DFT results

1. PbSnTe2 in P4/mmm, (001)-plane biaxial strain: -1.5%: r2SCAN mean atomic volume 32.7 Å³/atom
2. Ga5AlN3As3 in P3m1: SevenNet-0 (machine-learned potential) mean atomic volume 17.5 Å³/atom
3. Mg4HfTiO8 in P-1: PBEsol+U computed lowest direct band-gap energy E_dir 3.384 eV
4. Sr2PbSb2 in Cmc21: HSE06 computed band-gap energy 0.61 eV
5. Ti2Ir7 in Fmmm: PBEsol lowest Γ-point phonon frequency excluding acoustic modes (imaginary reported as negative) -91.73 1/cm
6. Ti2AlC MAX phase in P63/mmc, uniaxial [0001] strain of -1%: SevenNet-l3i5 (machine-learned potential) mean atomic volume 13.9 Å³/atom
7. Ge2S3H2 in R-3, at 3 GPa: HSE06+D3 computed band-gap energy 3.21 eV
8. Mg3Ag4Al in I4/mmm: PET-MAD-S 1.6 (machine-learned potential) (remark: without LO-TO splitting) maximum zone-center phonon frequency (no LO-TO splitting) 260 1/cm
9. Co4PdPt in Cm: MACE-MPA-0 (machine-learned potential) polycrystalline shear modulus in the Voigt-Reuss-Hill approximation 91.52 GPa, E_Hill 237.8 GPa, ν_VRH 0.299, polycrystalline P-wave velocity 5.234 km s⁻¹, speed of sound (shear waves, polycrystal) 2.802 km s⁻¹, Debye temperature from elastic wave velocities 398.8 K
10. C3HClS3 in P21/c: evGW0@r2SCAN computed lowest direct band-gap energy E_dir 4.254 eV
11. VMnCoNi in Pmmm: mBEEF (remark: doubtful) net spin moment 0.67 μ_B/atom
12. Ag5Al in Cmmm, cell parameters taken from Pt5Al: r2SCAN near-Fermi-level density of states (DOS, window half-width ≈ 0.2 eV) 0.267 states/eV per atom
13. BaSr3S4 in P4/mmm: RS-DDH computed lowest direct band-gap energy E_dir 3.649 eV
14. Ta11Cr in Cmmm, (001)-plane biaxial strain: +0.8%: MACE-MPA-0 (machine-learned potential) strain energy 1.538 meV/atom, mean in-plane stress (negative in compression) 1.716 GPa
15. InLaS2 in R-3m: RPA@r2SCAN formation energy -0.91 eV atom⁻¹
16. NbMoAs4 in P2/m: HSE12s computed band-gap energy 0.00 eV
17. WTiIr2O8 in Cmm2: LDA formation energy -2.23 eV atom⁻¹
18. TaIr3Al2 in P63/mmc: PET-OMAD-S (machine-learned potential) mean atomic volume 14.7 Å³/atom
19. SrCu2Ga2 in P4/nmm: r2SCAN-L (remark: doubtful: it includes the strain energy of another functional's geometry) formation energy -0.31 eV atom⁻¹
20. GaIn4AsSb4 in R3m, uniaxial [0001] strain of +1.5%: PET-OMAD-S (machine-learned potential) mean atomic volume 32.5 Å³/atom
21. In2CN2O2 in P63/mmc: PBEsol average electron effective mass 0.41 m₀
22. Ag6AsPO8 in R3, (10-10)-plane biaxial strain: -4.5%, cell clamped out of plane: r2SCAN average electron effective mass 0.51 m₀
23. rock-salt ZnO in Fm-3m, -0.5% uniaxial strain along [111]: PBEsol (remark: doubtful) reciprocal of the direction-averaged inverse hole effective mass 0.762 m₀ [measured: unstrained ZnO (P63mc): hole mass 0.59 m_e (overall value)]
24. C6H2B2Cl2O4 in P-1, at 2 GPa: PBEsol+D3(BJ) (remark: doubtful) reciprocal of the direction-averaged inverse hole effective mass 1.455 m₀
25. PtBi2 in C2/m: PBEsol Debye temperature from elastic wave velocities 150.0 K [measured: PtBi2 (cubic beta phase, Pa-3): Debye temperature 199 K (single crystal, calorimetric, relaxation calorimetry)]
26. LiCa2AgCl6 in R3, (0001)-plane biaxial strain: +2%: AM05 computed lowest direct band-gap energy E_dir 3.669 eV
27. GdHgGa in P63/mmc: r2SCAN mean atomic volume 22.6 Å³/atom
28. CaAgSb in Pnma: r2SCAN mean atomic volume 25.0 Å³/atom [measured: volume 24.75 Å³/atom (diffraction)]
29. Hf2Ti2SnS10 in C2/m: r2SCAN+D3(BJ) reciprocal of the direction-averaged inverse hole effective mass 0.737 m₀
30. CaPdO3 in P63mc: r2SCAN mean atomic volume 13.4 Å³/atom
31. Mg2LuSbO6 in R3: SevenNet-0 (machine-learned potential) polycrystalline shear modulus in the Voigt-Reuss-Hill approximation 76.75 GPa, E_Hill 196.6 GPa, single-crystal elastic constant C11 257.8 GPa, single-crystal elastic constant C12 109.2 GPa, single-crystal elastic constant C13 95.52 GPa, single-crystal elastic constant C33 233.3 GPa
32. Cr2TiW2N5 in P-6m2, P-6m2 order with 10% unlike pairs: PBEsol net spin moment 0.09 μ_B/atom